Calculated properties

MoTe2, sheet, +2.4% uniaxial strain along a shortest lattice vector | PBE0@PBE | electron affinity χ 3.06 eV
NbSe8TaW2 (P-6m2), -1.5% uniaxial strain along [11-20], other dimensions held | DFT-PBE | DOS near E_F (about ±0.4 eV) 0.368 states/eV per atom
Fe2O6SrTi (R3) | TPSS | net magnetization 0.00 μB per atom
SeTeTi (P-6m2) | DFT-PBE | DOS near E_F (about ±0.2 eV) 0.527 states/eV per atom
BaMoO8P2 (C2/m) | DFT-PBEsol | net magnetization 0.17 μB per atom
α-quartz germanium dioxide (P3221) | DFT-PBE | bulk modulus B 41 GPa [experiment: bulk modulus = 30.5 GPa (quartz)]
hexagonal tungsten disilicide (P6222), +0.8% biaxial strain in the (0001) plane | SevenNet-l3i5 (machine-learned potential) (remark: without LO-TO splitting) | highest optical phonon frequency at Γ 356 cm^-1 [experiment: WSi2 (I4/mmm): highest zone-centre phonon = 450 cm⁻¹ (film, Raman scattering)]
Ge2Ni3PtSi2 (Pm), -1.5% biaxial strain in the (001) plane | DFT-PBE | lattice constant a 5.310 Å | b-axis lattice constant 3.441 Å | lattice parameter c 5.971 Å | ρ 8.715 g/cm^3 | average nearest-neighbor distance 2.347 Å | shortest center-to-vertex distance in the Si coordination polyhedron 2.255 Å
zincblende boron phosphide, -3% uniaxial strain along [110] | PBE+D3(BJ) | E(ε) − E(0) 13.19 meV atom⁻¹ | axial stress under uniaxial loading (tensile positive) -12.31 GPa
As3LiNa2S6 (P2/m) | DFT-PBEsol | volume per atom 18.0 Å^3/atom
Ba4Bi3 (I-43d), -1.5% biaxial strain in the (111) plane | DFT-r2SCAN | lattice constant a 10.62 Å | ρ 6.534 g/cm^3 | average nearest-neighbor distance 3.551 Å | shortest center-to-vertex distance in the Ba coordination polyhedron 3.550 Å | distance from Ba to its farthest first-shell neighbor 4.074 Å | lattice strain Δd/d_0 of the (111) planes 1.483 % [experiment: unstrained Ba4Bi3 (I-43d): a = 10.55 Å (diffraction)]
B2NP (R3m), +0.8% uniaxial strain along [0001] | PET-MAD-S 1.6 (machine-learned potential) | volume per atom 8.9 Å^3/atom
HgZnS2 (P3m1) | PBE0 | computed energy gap 1.54 eV
B2 AlSc (Pm-3m), -1% biaxial strain in the (001) plane | MACE-MPA-0 (machine-learned potential) (remark: without LO-TO splitting) | highest optical phonon frequency at Γ 283 cm^-1
magnesium silicon nitride (P3m1) | DFT-r2SCAN | bulk modulus B 164 GPa [experiment: MgSiN2 (Pna21): bulk modulus = 184 GPa (powder)]
GeO8Si3 (P312), P312 order with 38% unlike pairs | SevenNet-0+D3(BJ) (machine-learned potential) | enthalpy of formation -2.53 eV per atom
AlN5Sc4 (C2/m), +1% biaxial strain in the (010) plane | DFT-PBE | E(ε) − E(0) 2.973 meV atom⁻¹ | average in-plane stress (tensile positive) 4.481 GPa
CdMgS4Zn2 (P3m1) | DFT-PBEsol | lattice constant a 3.911 Å | lattice parameter c 12.92 Å | ρ 3.841 g/cm^3 | average nearest-neighbor distance 2.374 Å | shortest center-to-vertex distance in the S coordination polyhedron 2.318 Å | distance from S to its farthest first-shell neighbor 2.513 Å
MoSeTe (P63mc), +1% biaxial strain in the (0001) plane | rev-vdW-DF2 | volume per atom 23.3 Å^3/atom
Heusler Co2MnSi, +2.25% shear strain between [110] and [001] | WC | net magnetization 1.25 μB per atom [experiment: unstrained Co2MnSi (L2_1 Heusler, Fm-3m): saturation moment per atom = 1.242 μB (5 K, SQUID magnetometry)]
O6SnSr2Zr (I4/m), +2% biaxial strain in the (110) plane, other dimensions held | rigid-ion Morse (force field) | E(ε) − E(0) 13.01 meV atom⁻¹ | average in-plane stress (tensile positive) 7.123 GPa
Co6FeNi7 (P4/mmm) | DFT-PBEsol | net magnetization 1.27 μB per atom
AlBGaN3 (P3m1), at 3 GPa | GLLB-SC | m_e* 0.36 m₀
CuAl2-type NiZr2 | MS2 | DOS near E_F (about ±0.2 eV) 1.022 states/eV per atom